| crystal | space group | case | method | remark | result | expt. |
|---|---|---|---|---|---|---|
| GeSi3O8 | Immm | -4.5% uniaxial strain along [010] | PET-OMat-S (machine-learned potential) | - | energy relative to the unstrained structure 28.40 meV atom⁻¹; uniaxial tensile stress (negative in compression) -25.32 GPa | - |
| HfTiS4 | P-3m1, trigonal | - | PBE+D3(BJ) | without LO-TO splitting | highest-frequency Γ mode without LO–TO splitting 358 cm-1 | - |
| MgAg6Cl8 | Fm-3m | -1.6% biaxial strain in the (110) plane | GFN1-xTB (tight binding) | - | energy relative to the unstrained structure 2.044 meV atom⁻¹; average in-plane stress (tensile positive) -0.925 GPa | - |
| In6AlN2As5 | Cm, monoclinic | - | PET-OMat-S (machine-learned potential) | - | ΔEf -0.10 eV atom⁻¹ | - |
| InGa3N3As | P3m1, trigonal | - | rSCAN | - | D(E) averaged from about 0.2 eV below to about 0.2 eV above EF 0.110 states/eV per atom | - |
| TiVS4 | P-3m1, trigonal | - | PBE+D3(BJ) | - | D(E) averaged from about 0.2 eV below to about 0.2 eV above EF 0.409 states/eV per atom; spin polarisation near the Fermi level 6.91 %; largest local magnetic moment (spin contribution) 0.640 μB | - |
| Zr2Ag | I4/mmm | - | PET-OMat-S (machine-learned potential) | - | ΔEf -0.12 eV atom⁻¹ | - |
| W2Mo2S5Se3 | - | atomically thin sheet | DFT (LDA) | doubtful | conduction band minimum below the vacuum level 4.00 eV | - |
| CaHBr | P4/nmm | +2% biaxial strain in the (001) plane, other dimensions held | PBE+D3(BJ) | - | average nearest-neighbor distance 2.563 Å; minimum first-shell distance around Ca 2.322 Å; longest Ca–neighbour distance in the first coordination sphere 2.322 Å | - |
| rock-salt LaAs | Fm-3m | - | BLYP | - | volume per atom 31.3 Å³/atom | volume 29.09 Å³/atom (diffraction) |
| In4N3Cl3 | Cm, monoclinic | +0.5% biaxial strain in the (001) plane | DFT-PBEsol | - | energy relative to the unstrained structure 0.211 meV atom⁻¹; average in-plane stress (tensile positive) 0.401 GPa | - |
| Ba2HfNbO6 | P4/mmm, tetragonal | - | DFT-r2SCAN | - | density of states at the Fermi energy 0.259 states/eV per atom | - |